Computed values

GGA-PBEsol run on zinc-blende AlAs (F-43m), -0.75% biaxial strain in the (001) plane finished: Voigt–Reuss–Hill shear modulus = 39.82 GPa, polycrystalline Young's modulus (Hill) = 101.4 GPa, energy difference ΔE with respect to the unstrained lattice = 0.893 meV per atom, mean in-plane stress σ_∥ (positive = tensile) = -0.835 GPa, Voigt-Reuss-Hill Poisson ratio ν_VRH = 0.273; vs experiment: unstrained AlAs (F-43m): shear modulus = 44 GPa, Young's modulus = 116 GPa; unstrained AlAs (zincblende, F-43m): Poisson's ratio = 0.26
PET-OMAD-S (machine-learned potential) run on ordered Mg₀.₇₅Cd₀.₂₅Te (P4̄3m, No. 215) finished: Voigt–Reuss–Hill shear modulus = 10.10 GPa, polycrystalline Young's modulus (Hill) = 27.89 GPa, highest Gamma-point phonon wavenumber of the calculated cell = 261.4 cm^-1, E_mix (ref. CdTe and MgTe, both F4̄3m) = 3.292 meV per atom, Voigt-Reuss-Hill Poisson ratio ν_VRH = 0.380, v_L (polycrystal) = 3.485 km/s
PET-OMAD-S (machine-learned potential) run on ordered Ga₀.₅Al₀.₅Sb (I4̄2d, No. 122) finished: Voigt–Reuss–Hill shear modulus = 28.10 GPa, polycrystalline Young's modulus (Hill) = 70.60 GPa, c11 = 73.40 GPa, c12 = 35.68 GPa, c13 = 35.63 GPa, c33 = 73.56 GPa
GGA-PBEsol run on CdCS₃ (R3̄c, No. 167) finished: Voigt–Reuss–Hill shear modulus = 18.75 GPa, polycrystalline Young's modulus (Hill) = 50.47 GPa, c11 = 102.5 GPa, c12 = 52.67 GPa, c13 = 40.68 GPa
GGA-PBEsol run on NaSbSe₂ (R3̄m, No. 166) finished: Voigt–Reuss–Hill shear modulus = 23.03 GPa, polycrystalline Young's modulus (Hill) = 57.80 GPa, c11 = 81.46 GPa, c12 = 23.41 GPa, c13 = 24.38 GPa
MACE-MPA-0 (machine-learned potential) run on NiRhAl₂ (P4/mmm, No. 123) finished: Voigt–Reuss–Hill shear modulus = 77.27 GPa, polycrystalline Young's modulus (Hill) = 203.6 GPa, c11 = 313.2 GPa, c12 = 81.98 GPa, c13 = 152.0 GPa, c33 = 280.0 GPa
GGA-PBEsol run on SrCu₂Se₂ (I4/mmm, No. 139) finished: Voigt–Reuss–Hill shear modulus = 23.62 GPa, polycrystalline Young's modulus (Hill) = 63.58 GPa, c11 = 129.1 GPa, c12 = 26.20 GPa, c13 = 47.67 GPa
PET-OMAD-S (machine-learned potential) run on palladium sulfide (P4₂/mmc, No. 131) finished: Voigt–Reuss–Hill shear modulus = 17.88 GPa, polycrystalline Young's modulus (Hill) = 50.76 GPa, c11 = 137.1 GPa, c12 = 53.96 GPa, c13 = 112.8 GPa, c33 = 228.0 GPa
PET-OMAD-S (machine-learned potential) run on CaPd₂Ge₂ (I4/mmm, No. 139) finished: Voigt–Reuss–Hill shear modulus = 29.15 GPa, polycrystalline Young's modulus (Hill) = 79.10 GPa, c11 = 138.6 GPa, c12 = 47.39 GPa, c13 = 79.04 GPa, c33 = 150.4 GPa
SevenNet-l3i5 (machine-learned potential) run on NaInF2 (R-3m) finished: Voigt–Reuss–Hill shear modulus = 11.79 GPa, polycrystalline Young's modulus (Hill) = 31.25 GPa, c11 = 36.23 GPa, c12 = 17.57 GPa, c13 = 17.51 GPa, c33 = 124.0 GPa
PET-OMAD-S (machine-learned potential) run on Ti₂NbCN₂ (I4mm, No. 107) finished: Voigt–Reuss–Hill shear modulus = 164.6 GPa, polycrystalline Young's modulus (Hill) = 409.8 GPa, c11 = 494.4 GPa, c12 = 216.6 GPa, c13 = 119.5 GPa, c33 = 516.6 GPa
GGA-PBEsol run on indium phosphide finished: Voigt–Reuss–Hill shear modulus = 31.92 GPa, polycrystalline Young's modulus (Hill) = 82.46 GPa, c11 = 93.02 GPa, c12 = 52.41 GPa, c44 = 43.23 GPa, Voigt-Reuss-Hill Poisson ratio ν_VRH = 0.292; vs experiment: shear modulus = 36.5 GPa (zincblende, isotropic polycrystal average), Young's modulus = 86 GPa, C11 = 101.1 GPa, C12 = 57.6 GPa (cubic ZnS structure), C44 = 45.6 GPa, Poisson's ratio = 0.369 (zincblende, single crystal, 300 K, stress and transverse strain within {111} plane, from measured elastic constants, ultrasonic wave velocities)
GGA-PBEsol run on indium antimonide finished: Voigt–Reuss–Hill shear modulus = 20.28 GPa, polycrystalline Young's modulus (Hill) = 52.51 GPa, c11 = 60.55 GPa, c12 = 33.59 GPa, c44 = 26.67 GPa, highest Gamma-point phonon wavenumber of the calculated cell = 172.2 cm^-1; vs experiment: shear modulus = 22.1 GPa (isotropic average of measured elastic constants), Young's modulus = 61.9 GPa (zincblende, isotropic polycrystal average), C11 = 67 GPa (zincblende, single crystal, 298 K, adiabatic), C12 = 38 GPa, C44 = 31.32 GPa (zincblende, extrapolated to 0 K from 4.2 K, at 10 MHz, ultrasound)
GGA-PBEsol run on Ca₃BN₃ (P4/mmm, No. 123), -3.6% isotropic strain within the (001) plane finished: Voigt–Reuss–Hill shear modulus = 34.68 GPa, polycrystalline Young's modulus (Hill) = 93.98 GPa, c11 = 222.9 GPa, c12 = 73.33 GPa, c13 = 62.46 GPa
PET-OMAD-S (machine-learned potential) run on zircon-type yttrium orthovanadate finished: Voigt–Reuss–Hill shear modulus = 49.55 GPa, polycrystalline Young's modulus (Hill) = 132.3 GPa, c11 = 238.6 GPa, c12 = 49.83 GPa, c13 = 83.84 GPa, c33 = 306.4 GPa; vs experiment: Young's modulus = 133 GPa, C11 = 244.5 GPa (zircon, 300 K, ultrasonic), C12 = 48.9 GPa, C13 = 81.2 GPa, C33 = 313.7 GPa (zircon, 300 K, ultrasonic)
GGA-PBE run on rock salt sodium bromide finished: Voigt–Reuss–Hill shear modulus = 11.29 GPa, polycrystalline Young's modulus (Hill) = 28.41 GPa, c11 = 38.79 GPa, c12 = 9.93 GPa, c44 = 9.58 GPa, highest Gamma-point phonon wavenumber of the calculated cell = 137.4 cm^-1; vs experiment: shear modulus = 11.4 GPa, Young's modulus = 29 GPa, C11 = 38.7 GPa (rock-salt, single crystal, 293 K), C12 = 10.01 GPa (300 K), C44 = 9.7 GPa (rock-salt, single crystal, 293 K)
GGA-PBEsol run on rock-salt CaS (Fm-3m) finished: Voigt–Reuss–Hill shear modulus = 41.92 GPa, polycrystalline Young's modulus (Hill) = 102.5 GPa, c11 = 138.9 GPa, c12 = 23.02 GPa, c44 = 33.67 GPa
PET-OMAD-S (machine-learned potential) run on rhodium metal, at 15 GPa finished: Voigt–Reuss–Hill shear modulus = 216.1 GPa, polycrystalline Young's modulus (Hill) = 546.0 GPa, c11 = 609.2 GPa, c12 = 272.0 GPa, c44 = 255.1 GPa, Voigt-Reuss-Hill Poisson ratio ν_VRH = 0.263; vs experiment: Rh (Fm-3m) at ambient pressure: C11 = 412.6 GPa (single crystal, 300 K), C12 = 193.5 GPa (single crystal, 300 K); Rh (fcc, Fm-3m) at ambient pressure: shear modulus = 147 GPa, Young's modulus = 379.06 GPa, C44 = 184 GPa (300 K), Poisson's ratio = 0.26 (293 K)
PET-OMat-S (machine-learned potential) run on beryllium molybdate (F4̄3m, No. 216) finished: Voigt–Reuss–Hill shear modulus = 28.64 GPa, polycrystalline Young's modulus (Hill) = 76.57 GPa, Voigt-Reuss-Hill Poisson ratio ν_VRH = 0.337, v_L (polycrystal) = 7.054 km/s, S-wave velocity of the polycrystalline material = 3.500 km/s, Debye temperature derived from elastic moduli = 430.9 K
MACE-MPA-0 (machine-learned potential) run on TiPdSi (P4/nmm, No. 129) finished: Voigt–Reuss–Hill shear modulus = 54.29 GPa, polycrystalline Young's modulus (Hill) = 142.9 GPa, c11 = 175.2 GPa, c12 = 128.8 GPa, c13 = 100.3 GPa, c33 = 162.4 GPa
GGA-PBEsol run on 3C-SiC (F-43m), at 8 GPa finished: Voigt–Reuss–Hill shear modulus = 193.3 GPa, polycrystalline Young's modulus (Hill) = 461.9 GPa, c11 = 421.0 GPa, c12 = 168.1 GPa, c44 = 256.9 GPa; vs experiment: SiC (cubic, F-43m) at ambient pressure: C11 = 390 GPa, C12 = 142 GPa, C44 = 256 GPa; SiC (β, F-43m) at ambient pressure: shear modulus = 191 GPa, Young's modulus = 410 GPa (whisker)
PET-OMAD-S (machine-learned potential) run on Ti₄Fe₃Re (Im3̄m, No. 229) finished: Voigt–Reuss–Hill shear modulus = 86.00 GPa, polycrystalline Young's modulus (Hill) = 224.7 GPa, highest Gamma-point phonon wavenumber of the calculated cell = 321.8 cm^-1, E_mix (ref. TiRe and TiFe, both Pm3̄m) = 31.42 meV per atom, Voigt-Reuss-Hill Poisson ratio ν_VRH = 0.306, v_L (polycrystal) = 5.963 km/s
GGA-PBEsol run on rock salt rubidium fluoride finished: Voigt–Reuss–Hill shear modulus = 14.45 GPa, polycrystalline Young's modulus (Hill) = 37.17 GPa, c11 = 59.73 GPa, c12 = 13.64 GPa, c44 = 10.47 GPa, highest Gamma-point phonon wavenumber of the calculated cell = 169.5 cm^-1; vs experiment: shear modulus = 12.7 GPa (single crystal, Voigt-Reuss-Hill average of single-crystal constants), Young's modulus = 33.35 GPa (NaCl structure, polycrystal, 298 K, Voigt-Reuss-Hill average of single-crystal constants, from single-crystal elastic constants), C11 = 55.09 GPa (NaCl type, single crystal, 300 K, adiabatic), C12 = 12.5 GPa (rock salt, single crystal), C44 = 9.1 GPa (rock salt, single crystal)
PET-OMat-S (machine-learned potential) run on HfZr₂N₃ (I4/mmm, No. 139) finished: Voigt–Reuss–Hill shear modulus = 130.3 GPa, polycrystalline Young's modulus (Hill) = 331.1 GPa, c11 = 413.7 GPa, c12 = 201.9 GPa, c13 = 117.5 GPa, c33 = 461.7 GPa